Calculated properties

Y2CuAl (space group P4/mmm) was studied in HSE12s, where its elastic Debye temperature θ_D equals 338.0 K.

tetragonal Ca3AsFBr2 (space group P4/mmm, no. 123) was studied in DFT-PBEsol, where its second-order elastic constant C13 equals 10.71 GPa, its second-order elastic constant C33 equals 87.72 GPa, its second-order elastic constant C44 equals 18.11 GPa, its Hill-averaged Poisson ratio equals 0.231, its longitudinal sound velocity v_l (polycrystalline) equals 4.733 km s⁻¹ and its polycrystalline shear wave velocity equals 2.800 km s⁻¹.

wurtzite InN (space group P63mc) was studied in DFT-r2SCAN, where its V/N equals 15.6 A^3/atom. When it is measured, the volume is 15.39 Å³/atom (diffraction).

Within DFT-PBEsol, monoclinic ordered Cs0.5K1.5AuSb (space group Pm, no. 6) is found to have an elastic Debye temperature θ_D of 120.7 K.

3C-AlN (under biaxial strain of +1% in the (001) plane) was studied in HSE03, where its calculated minimum direct energy gap equals 5.191 eV. In experiments on AlN (F-43m), the smallest direct gap is 5.93 eV (film, spectroscopic ellipsometry).

orthorhombic intermetallic AgInSn (space group Ima2, no. 46) was studied in DFT-PBEsol (remark: without LO-TO splitting), where its top zone-centre optical mode equals 169 cm-1.

cubic europium indium oxide Eu3InO (space group Pm-3m, no. 221) was studied in SevenNet-0 (machine-learned potential), where its heat of formation equals -1.43 eV per atom.

Within rev-vdW-DF2, monoclinic lithium yttrium bismuth telluride Li2YBiTe4 (space group P2/m, no. 10) is found to have a bulk modulus B of 35 GPa.

Within GW (G0W0@PBEsol), rhombohedral ordered MgS0.2Se0.2Te0.6 (space group R3m, no. 160) (+0.8% uniaxial deformation along [0001]) is found to have a calculated minimum direct energy gap of 2.760 eV.

cubic Li2TiTeO6 (space group Fm-3m, no. 225) was studied in MACE-MPA-0 (machine-learned potential) (remark: without LO-TO splitting), where its top zone-centre optical mode equals 853 cm-1.

Within DSH, tetragonal Bi3S3O2 (space group I4/mmm, no. 139) is found to have a calculated bandgap of 0.80 eV.

Within DFT-PBEsol, tetragonal Cs3AgAuCl2Br3 (space group I4mm, no. 107) is found to have an effective mass of electrons of 0.37 mₑ.